{"compound": "Sr₂Ni₂BN₃", "space_group": "P4/mmm", "system": "neutral vacancy on the N sublattice, N-rich", "method": "r2SCAN meta-GGA", "defect formation energy [eV]": 2.04}
{"compound": "CsSrMnCrN₄", "space_group": "P2₁/m", "method": "r2SCAN meta-GGA", "theoretical density [g/cm³]": 4.75, "energy above the convex hull of competing phases [meV atom⁻¹]": 43, "atomization energy per atom [eV atom⁻¹]": 4.23}
{"compound": "Ga2(CN2)3", "space_group": "R-3c", "system": "(01-12) surface", "method": "r2SCAN meta-GGA", "E_surf [J/m^2]": 0.41}
{"compound": "ordered LiMg₆In₀.₅Ga₀.₅S₈", "space_group": "P4/mmm", "method": "the study of doping limits (r²SCAN, against HSE06's band edges)", "p-type pinning level E_pin − E_VBM [eV]": 1.06, "n-type pinning energy below the CBM [eV]": 1.06, "lower of the n-type and p-type doping limits [eV]": 1.06}
{"compound": "Nb₃VO₆(SO₄)₄(001) slab", "space_group": "P1", "method": "band alignment in G0W0 (on r²SCAN's bands)", "G₀W₀ ionisation potential (IP) [eV]": 10.93, "E_vac − E_CBM (G_0W_0) [eV]": 7.28}
{"compound": "Ta4Pt5Ge5", "space_group": "I-4", "method": "r2SCAN meta-GGA", "shear modulus [GPa]": 57, "Young's modulus (Y) [GPa]": 154}
{"compound": "CuTa₂O₆ (copper(II) tantalate)", "space_group": "Immm", "method": "r2SCAN meta-GGA", "maximum local moment m_max [μB]": 0.67, "net magnetization [T]": 0.00, "energetic preference for ferromagnetism over the lowest-lying alternative ordering [meV per magnetic atom]": -8.3}
{"compound": "WS₂ (tungsten disulphide)", "space_group": "P6̄2c", "method": "r²SCAN+D4", "E_f [eV atom⁻¹]": -0.91, "expt.": "WS2 (C7, P63/mmc): formation enthalpy = -0.8962 eV/atom (298.15 K)"}
{"compound": "AlGeTe", "space_group": "R3̄m", "method": "r²SCAN+D4", "shear modulus [GPa]": 20, "Young's modulus (Y) [GPa]": 48}
{"compound": "Mg₃In₄", "space_group": "Cmmm", "method": "r²SCAN+rVV10", "E_f [eV atom⁻¹]": -0.12}
{"compound": "RhPdAuIn2", "space_group": "Cmmm", "system": "(511) surface", "method": "r2SCAN meta-GGA", "molecular H₂ adsorption energy (DFT, r2SCAN) [eV]": -0.54}
{"compound": "Zr₅ZnSn₃", "space_group": "P6₃/mcm", "method": "r2SCAN meta-GGA", "E_f [eV atom⁻¹]": -0.64}
{"compound": "Hg₃GeP₂Se₂", "space_group": "P4̄m2", "method": "r2SCAN meta-GGA", "E_f [eV atom⁻¹]": -0.07}
{"compound": "(H3O)8Sn3(XeCl4)Cl20·32H2O", "space_group": "P-1", "system": "no spin", "method": "r²SCAN+rVV10", "E_f [eV atom⁻¹]": -1.03}
{"compound": "Sc₄Ta₂C₅", "space_group": "C2/m", "method": "r²SCAN, for its lowest face", "E_surf [J/m^2]": 1.56, "Φ [eV]": 3.68}
{"compound": "AgBiO2", "space_group": "R-3m", "method": "r²SCAN+rVV10", "E_f [eV atom⁻¹]": -0.79}
{"compound": "Ag₂AuSn(010) slab", "space_group": "Pmmn", "system": "slab: large", "method": "RPBE", "remark": "relaxed again to a volume 11% larger than its try's", "E_ad of S using RPBE [eV]": -0.09}
{"compound": "Hf₂₆O₄₉Se₃", "space_group": "P1", "method": "r2SCAN meta-GGA", "calculated E_gap [eV]": 2.79}
{"compound": "Li₃GdN₂", "space_group": "Ia3̄", "method": "r2SCAN meta-GGA", "net magnetization [μB/atom]": 0.00}
{"compound": "Y₂AlRh₂F₁₅", "space_group": "R3̄c", "method": "HSE06 hybrid DFT", "calculated direct band gap [eV]": 3.93}
{"compound": "ordered ZnTe₀.₂₅Se₀.₇₅", "space_group": "P3m1", "method": "HSE06 with spin-orbit coupling", "minimum direct gap minus fundamental gap from HSE06 with spin-orbit coupling [eV]": 0.00, "decrease in the HSE06 bandgap on including SOC [eV]": 0.31}
{"compound": "SbSiN", "space_group": "Pca2₁", "method": "r2SCAN meta-GGA", "bulk modulus K [GPa]": 31}
{"compound": "Hf₂W₃Al(112̄3) slab", "space_group": "R3̄m", "method": "r2SCAN meta-GGA", "E_surf [J/m^2]": 2.59}
{"compound": "Ta41Sb6Se10", "space_group": "C2", "method": "r2SCAN meta-GGA", "bulk modulus K [GPa]": 96}
{"compound": "La2Re2O", "space_group": "Fd-3m", "system": "(111) surface", "method": "r2SCAN meta-GGA", "E_surf [J/m^2]": 1.16}
{"compound": "Ta₉Si₂B₉", "space_group": "Cmmm", "method": "r2SCAN meta-GGA", "net magnetization [μB/atom]": 0.00}
{"compound": "ReO₂(AsO₄)", "space_group": "P1̄", "method": "r²SCAN+rVV10", "net magnetization [μB/atom]": 0.00}
{"compound": "Mg₆Sb₂Te₃", "space_group": "I4̄m2", "method": "r²SCAN+rVV10", "V/N [Å^3/atom]": 31.4}
{"compound": "Nb3B4", "space_group": "Immm", "method": "r2SCAN meta-GGA", "V/N [Å^3/atom]": 10.5, "expt.": "volume = 10.97 Å³/atom (diffraction)"}
{"compound": "Hf26Co", "space_group": "I23", "method": "r2SCAN meta-GGA", "net magnetization [μB/atom]": 0.00}
{"compound": "Mn3Os2Ir4", "space_group": "I4/mmm", "system": "(109) surface", "method": "r2SCAN meta-GGA", "E_surf [J/m^2]": 2.46}
{"compound": "ScH₂I", "space_group": "P3̄m1", "method": "r2SCAN meta-GGA", "V/N [Å^3/atom]": 15.7}